{"compound": "C₁₄H₂₄Ge₂", "space_group": "C2/m, #12", "method": "PET-MAD-S 1.6+D3(BJ) (machine-learned potential)", "V/N [Å³/atom]": 9.8}
{"compound": "SrNiCoSn2", "space_group": "P4/nmm", "method": "CHGNet 0.3.0 (machine-learned potential)", "V/N [Å³/atom]": 20.9}
{"compound": "Mg₂O₇Ta₂", "space_group": "C2/m, #12", "method": "HSE", "V/N [Å³/atom]": 13.6}
{"compound": "CoLaSn₆", "space_group": "P4/mmm, #123", "method": "r2SCAN+rVV10", "V/N [Å³/atom]": 25.9}
{"compound": "SrInSn4", "space_group": "Immm", "method": "MACE-MPA-0 (machine-learned potential)", "V/N [Å³/atom]": 29.7}
{"compound": "AlAs₃In₃N", "space_group": "P3m1, #156", "system": "-1.2% (0001) biaxial strain", "method": "GGA-PBEsol", "V/N [Å³/atom]": 23.0}
{"compound": "TiTa2Mo5", "space_group": "I4/mmm", "system": "+0.8% uniaxial strain along [110]", "method": "PET-MAD-S 1.6 (machine-learned potential)", "V/N [Å³/atom]": 16.3}
{"compound": "CaCuAs", "space_group": "I41md", "method": "r²SCAN", "V/N [Å³/atom]": 20.2}
{"compound": "Al₃Ni₂", "space_group": "I4/mmm, #139", "system": "+2.4% [100] uniaxial strain", "method": "MEAM (force field)", "V/N [Å³/atom]": 12.8}
{"compound": "γ-MgH2", "space_group": "Pbcn", "method": "HSE", "V/N [Å³/atom]": 9.8, "observed": "MgH2 (P42/mnm): volume 10.27 Å³/atom (diffraction)"}
{"compound": "CoNi5", "space_group": "P-62m", "system": "-2% biaxial strain in the (0001) plane", "method": "GGA-PBEsol", "V/N [Å³/atom]": 10.1}
{"compound": "Cu₁₁Rh", "space_group": "C2/m, #12", "method": "PET-OMat-S (machine-learned potential)", "V/N [Å³/atom]": 12.1}
{"compound": "As₃GaIn₄Sb₂", "space_group": "Cm, #8", "method": "GGA-PBEsol", "V/N [Å³/atom]": 29.5}
{"compound": "α-CF4", "space_group": "C2/c", "system": "at 2 GPa", "method": "r2SCAN+D4", "V/N [Å³/atom]": 10.8, "observed": "CF4 (C2/c) at ambient pressure: volume 13.32 Å³/atom (diffraction)"}
{"compound": "Fe₂Hf₃Se₄Ti₃Zr₆", "space_group": "P31m, #157", "system": "pressure: 3 GPa", "method": "HSE", "V/N [Å³/atom]": 17.8}
{"compound": "Sc₂SeTe₂", "space_group": "Immm, #71", "method": "GGA-PBEsol", "V/N [Å³/atom]": 26.7}
{"compound": "In₂Mg₅Pd", "space_group": "I4/mmm, #139", "system": "+1% (001) biaxial strain", "method": "mBEEF", "V/N [Å³/atom]": 20.1}
{"compound": "Al₃CNP₂Si", "space_group": "Pm, #6", "method": "GGA-PBEsol", "V/N [Å³/atom]": 14.6}
{"compound": "F₅InMg", "space_group": "Immm, #71", "method": "MS0", "V/N [Å³/atom]": 13.7}
{"compound": "Cr₃Pd", "space_group": "Pm-3n, #223", "method": "r²SCAN", "V/N [Å³/atom]": 12.3}
{"compound": "Pb₂Se₅SnZn₂", "space_group": "I4mm, #107", "method": "N12", "V/N [Å³/atom]": 25.3}
{"compound": "Ge₂N₄Si", "space_group": "I-42d, #122", "system": "-2% [001] uniaxial strain", "method": "HSE", "V/N [Å³/atom]": 10.5}
{"compound": "211 MAX phase AlCTa₂", "method": "CHGNet 0.3.0 (machine-learned potential)", "V/N [Å³/atom]": 14.5}
{"compound": "Ge₂Ti", "space_group": "P6₂22, #180", "method": "LAK", "V/N [Å³/atom]": 16.2, "observed": "Ge2Ti (Fddd): volume 15.97 Å³/atom (diffraction)"}